DFT results

crystal & symmetry & system & method & volume per atom [Å3/atom] & experiment \\
\hline
beta-GaSe & - & - & HSE06+D3 & 23.5 & volume 24.24 Å³/atom (diffraction) \\
Cs2CaLa2Ti4O13 & Cmc21, #36 & - & r²SCAN & 13.9 & - \\
In4Sn3O12 & P-1 & - & HSE06 & 12.1 & - \\
PrOs2 & Fd-3m & - & r²SCAN+rVV10 & 18.8 & volume 18.75 Å³/atom (diffraction) \\
V2GaAl20 & Fd-3m, #227 & - & r²SCAN & 16.1 & - \\
ZnAl2SiN4 & I-42m, #121 & - & HSE06 & 10.3 & - \\
Ca2Mg2RuO2 & I4/mmm, #139 & - & r²SCAN+rVV10 & 14.9 & - \\
Mg15PtHf16N32 & P-4m2, #115 & - & r²SCANh & 11.2 & - \\
MgRu2Al2 & I4/mmm & - & PBEsol & 14.3 & - \\
alpha-Eu2Mo3O12 & - & - & r²SCAN+U & 13.9 & volume 13.86 Å³/atom (300 K, diffraction) \\
Ca7MgZn8O16 & P1 & - & r²SCANh & 11.6 & - \\
BaMgIr & P4/nmm, #129 & - & r²SCAN & 25.3 & - \\
KSr2Si2PN6 & P21/c, #14 & - & PBEsol & 13.9 & - \\
Ba5Ru6O24 & P-1, #2 & - & r²SCAN & 17.7 & - \\
BaHfN2 & P4/nmm & - & PBEsol & 17.5 & - \\
tetragonal TiRh & - & - & r²SCAN & 14.7 & volume 14.95 Å³/atom (diffraction) \\
Al3BC & P63mc, #186 & - & r²SCAN & 12.1 & - \\
Co3NiPd2 & Pm, #6 & - & r²SCAN & 12.3 & - \\
KBa3Sr4Ir4Ta4O24 & P-43m, #215 & - & r²SCAN & 12.9 & - \\
SrBi2O6 & P-31m, #162 & - & r²SCAN & 16.0 & volume 15.77 Å³/atom (diffraction) \\
Hf18Nb8CuC18N9 & R-3m, #166 & non-spin-polarized & r²SCAN & 11.8 & - \\
SrIr2SiAs & P4/mmm, #123 & - & r²SCAN & 19.0 & - \\
BaCa7Mn15BeP16 & Cm, #8 & - & r²SCAN & 19.7 & - \\
Zr3Ni & Cmcm, #63 & - & revTPSS & 19.4 & - \\
ordered Sr8AgZr1.5Ti5.5O24 & P1, #1 & - & r²SCANh & 12.3 & - \\
Cs3B4C32 & P2/m, #10 & - & r²SCAN & 15.5 & - \\
RhTi3Se6 & P-31m, #162 & - & r²SCAN & 19.9 & - \\
Ti4Cu2Au3C3 & P63/mmc, #194 & - & r²SCAN & 13.2 & - \\
IrO2 & I4/m, #87 & - & r²SCAN & 13.3 & IrO2 (P42/mnm): volume 10.68 Å³/atom (diffraction) \\
Cd4BeS5 & I-4, #82 & - & r²SCAN+rVV10 & 22.4 & - \\
BiSbS3 & Pnma, #62 & - & r²SCAN+rVV10 & 24.8 & - \\
Sr12Al14O32Te & I-4, #82 & - & r²SCAN & 16.0 & - \\